Computed values

## CuCo2O3(OH) in P21/m
r2SCAN+U results
energy of formation: -1.1 eV/atom

## CaPd4Al intermetallic in Cmmm, (100) face
r2SCAN meta-GGA results
surface energy: 1.4 J/m2

## GaAl4As5 (gallium aluminum arsenide) in I-4
r2SCAN+rVV10 results
volume: 23 Å³/atom

## Li2MgAl4Te8 (lithium magnesium aluminum telluride) in P-4
HSE06 hybrid DFT results
calculated least direct gap: 2.74 eV
calculated band gap with spin-orbit coupling: 2.48 eV

## Na2ZnSn2As4 (sodium zinc tin arsenide) in P-4m2
r2SCAN+rVV10 results
calculated band gap: 0.0 eV

## HfTi4O10 (hafnium titanium oxide) in P-421m
r2SCAN+U results
bulk modulus: 226 GPa

## MgScO(BO3) in Pmc21
r2SCAN meta-GGA results
energy of formation: -3.2 eV/atom

## CaRh2Sn intermetallic in Fm-3m
r2SCAN meta-GGA results
net moment: 0.0 μB/atom

## K2BaAu4 intermetallic in R-3m
r2SCAN meta-GGA results
shear modulus: 5 GPa
Young's modulus: 13 GPa

## Sc3TaMo4O20 (scandium tantalum molybdenum oxide) in P-1
r2SCAN+U results
remark: the magnetic order is undecided
largest atomic moment: 0.82 μB
magnetisation: 0.05 T
lead of parallel spins over the best other order: 0.0 meV per magnetic atom

## Zn2Be2Se3S in C2
r2SCAN meta-GGA results
bulk modulus: 76 GPa

## Cs3Mo2O8 (cesium molybdenum oxide) in C2/m
r2SCAN+U results
bulk modulus: 24 GPa

## CuV2O5 (copper vanadium oxide) in P-1
r2SCAN meta-GGA results
remark: the magnetic order is undecided
largest atomic moment: 0.57 μB
magnetisation: 0.13 T

## K2BaIrO4 in I-4m2
r2SCAN meta-GGA results
largest atomic moment: 1.15 μB
magnetisation: 0.00 T
lead of parallel spins over the best other order: -6 meV per magnetic atom

## Ni3Rh2O6 (nickel rhodium oxide) in C2/m
r2SCAN+U results
volume: 10 Å³/atom

## InGaS3 (indium gallium sulfide) in R3m
HSE06 hybrid DFT results
calculated band gap: 2.0 eV
lab value: InGaS3 (P61): band gap 2.73 eV (imaging spectroscopic ellipsometry)